crystal; symmetry; expt.; functional; volume [Å³/atom]
HfVO4; C2/m; -; HSE06; 12.9
NaLi2Sb; Fm-3m; -; r2SCAN+rVV10; 19.5
Ti3SnO8; Cmmm; -; r2SCAN+U+rVV10; 10.8
Na5BaHg2; Immm; -; r2SCAN; 33.8
Y2Ni12Ge7; P-6; -; r2SCAN; 13.5
Nb3Si2; P4/mbm; -; r2SCAN; 15.9
chalcopyrite CuInS2; I-42d; volume = 21.04 Å³/atom (diffraction); HSE06; 21.5
hexagonal diamond Si; -; Si (Fd-3m): volume = 20.02 Å³/atom (298 K, diffraction); LAK; 20.4